DFT results

Formula, Functional, Cell volume per atom [Å³/atom], experimental value
half-Heusler yttrium platinum antimonide, r²SCAN+rVV10, 23.5, volume = 23.05 Å³/atom (diffraction)